- MoY$_{2}$N$_{2}$O$_{2}$ (P-6m2, hexagonal), at 2.5 GPa: LAK net spin moment 0.2 Bohr magnetons per atom
- SnInCu (Cm, monoclinic): LDA enthalpy of formation 0.1 eV per atom
- TaScO$_{4}$ (P-1, triclinic): PBEsol atomic volume 11 Å³/atom
- VAlAg$_{4}$O$_{6}$ (F222, orthorhombic), +3% uniaxial strain along [010], other dimensions held: PBE mean nearest-neighbor separation 1.987 Å, minimum first-shell coordination distance d$_{min}$ of V 1.831 Å, maximum first-shell bond length around vanadium 2.053 Å
- NbTiCa$_{2}$O$_{6}$ (Pmm2, orthorhombic): PBEsol density of states N(E) averaged over approximately E$_{F}$ ± 0.2 eV 0.209 states/eV per atom
- ScSbSeTe$_{2}$, nanosheet: PBEsol (remark: doubtful) IP 5.7 eV
- Sb$_{2}$Se$_{2}$Te (R-3m, rhombohedral), +1% biaxial strain in the (0001) plane: PBE+D3(BJ) out-of-plane strain normal to (0001) -1.123 %
- Ge2SbScS5 (P3m1): PBE harmonic mean of the directional hole effective masses 1.254 mₑ
- h-BN (P63/mmc), +1.6% uniaxial strain along [11-20], other dimensions held: HSE06@PBE computed E$_{g}$ (direct) 4.774 eV [experimental value: BN (hexagonal (h-BN), P63/mmc): smallest direct gap 6.4 eV (film, 300 K, photocurrent spectroscopy)]
- ordered W$_{0.75}$Mo$_{0.25}$STe (Pm, monoclinic): MACE-MPA-0 (machine-learned potential) (remark: doubtful: it includes the strain energy of another functional's geometry) enthalpy of formation -0.4 eV per atom
- AlGaCO (P6$_{3}$mc, hexagonal): MACE-MPA-0 (machine-learned potential) (remark: without LO-TO splitting) highest phonon wavenumber at q = 0 (without LO–TO splitting) 632 1/cm
- TiO2 (P6222): PBEsol atomic volume 20 Å³/atom [experimental value: TiO2 (P42/mnm): volume 10.38 Å³/atom (diffraction)]
- lonsdaleite (C), -1% biaxial strain in the (0001) plane: PBEsol computed E$_{gap}$ 2.9 eV [experimental value: unstrained C (diamond, Fd-3m): band gap 5.4 eV (300 K)]
- ordered Ba$_{0.5}$Sr$_{0.5}$Zr$_{0.5}$Ti$_{0.5}$O$_{3}$ (Pmm2, orthorhombic), +4.5% biaxial strain in the (001) plane: PBE computed E$_{gap}$ 2.2 eV
- BSbO$_{4}$ (P3$_{1}$21, trigonal): PBE (remark: without LO-TO splitting) highest phonon wavenumber at q = 0 (without LO–TO splitting) 1009 1/cm
- ordered Sc$_{0.6}$Al$_{0.4}$N (Immm, orthorhombic): PBEsol bulk modulus 227 GPa
- Li$_{2}$Si$_{2}$O$_{5}$ (Ccc2, orthorhombic): PBEsol (remark: doubtful) harmonic mean of the directional hole effective masses 3.863 mₑ
- CdZnTe2 (R3m), +3.38% shear strain between [1-100] and [11-20]: GLLB-SC conduction-band effective mass 0.09 mₑ
- ordered MoS$_{1.75}$Se$_{0.25}$ (Pm, monoclinic), -1.5% biaxial strain in the (001) plane: PBE+D3(BJ) lattice constant a 5.397 Å, unit cell dimension b 3.118 Å, length of lattice vector c 12.24 Å, ρ$_{calc}$ 5.542 g/cm3, mean nearest-neighbor separation 2.399 Å, minimum first-shell coordination distance d$_{min}$ of Se 2.512 Å
- Tl2TeCl6 (Fm-3m), +2% uniaxial strain along [001], other dimensions held: GLLB-SC computed E$_{gap}$ 3.5 eV
- 2H-WSSe (P63mc): HSE06@PBE computed E$_{gap}$ 1.2 eV [experimental value: WSSe (P3m1): optical gap 1.89 eV (film, 1 layer, 4 K, reflectance contrast and photoluminescence)]
- CdSnCs$_{2}$Cl$_{6}$ (P4/mmm, tetragonal), on the lattice of Cs2SnGeCl6: PBEsol (remark: without LO-TO splitting) highest phonon wavenumber at q = 0 (without LO–TO splitting) 237 1/cm
- MnNa$_{4}$Te$_{2}$Cl$_{2}$ (I4/mmm, tetragonal): PBE (remark: not the ground state) largest on-site spin moment 4.410 μ_B
- Bi$_{2}$Ba$_{2}$Te$_{5}$ (P-3m1, trigonal), on the lattice of Pb2Bi2Te5: r2SCAN+rVV10 (remark: without LO-TO splitting) highest phonon wavenumber at q = 0 (without LO–TO splitting) 134 1/cm